DFT results

cubic strontium titanate in Pm-3m, uniaxial strain ∥ [001]: -2%; rigid-ion Morse (force field); atomic volume: 12 Å^3/atom; vs expt.: unstrained SrTiO3 (Pm-3m): volume = 11.91 Å³/atom (diffraction)
ThCr2Si2-type BaRh2As2; PET-OMat-S (machine-learned potential); atomic volume: 22 Å^3/atom